- hexagonal tungsten disulphide (P63/mmc, no. 194), atomically thin sheet, 4 layers: rev-vdW-DF2 electron affinity 4.3 eV; vs experimental value: WS2 (R3m): electron affinity 3.62 eV (film, 1 layer, inverse photoemission with UPS)
- hcp Ag (P63/mmc), (0001) surface, 9.6 Å film: WC (remark: doubtful: it includes the strain energy of another functional's geometry) surface energy 1.0 J/m2; vs experimental value: Ag (Fm-3m): mean surface energy 1.14 J/m² (crystal-vapour)
- Y3AlN4 (R-3m), C substituting for N (next to 6 Y), 1 in 16: GGA-PBEsol substitution energy 4.2 eV
- orthorhombic MgZnO2 (Pmmn, no. 59), (010) face, 6.4 Å film: HSE06@PBE computed band gap 3.9 eV; vs experimental value: Mg0.5Zn0.5O (alloy): band gap 4.5 eV (film)
- trigonal CrGeTe2 (P-3m1, no. 164), (10-10) face, 7.2 Å film: DFT-LDA work function 4.5 eV
- trigonal In2Ga3AlN6 (P3m1, no. 156): optB88-vdW computed widest gap near the Fermi level 0.619 eV, computed gap between filled and empty levels 0.619 eV
- rhombohedral TiNiSi4 (R-3m, no. 166): MACE-MPA-0 (machine-learned potential) volume 15 Å³/atom
- SrCaTiSnO6 (Pmmm): vdW-DF-C09 energy of formation -2.9 eV/atom
- orthorhombic Au3CuNi2Sn2 (Amm2, no. 38), Ag_Cu defect, 1 in 4: GGA-PBEsol (remark: doubtful) substitution energy 0.3 eV
- rhombohedral GeBi2Te4 (R3m, no. 160), atomically thin sheet, 1 layer: HSE (remark: doubtful: the step to a band edge, which was taken from another method's bands, may not hold here) ionization energy 5.5 eV
- rhombohedral Sn3S2Se4 (R3, no. 146), atomically thin sheet, 1 layer: PBE+D3(BJ) computed smallest direct gap 1.314 eV
- rhombohedral Sn4As3 (R-3m, no. 166), (10-11) face, 3.5 Å film: PBE+D3(BJ) work function 4.3 eV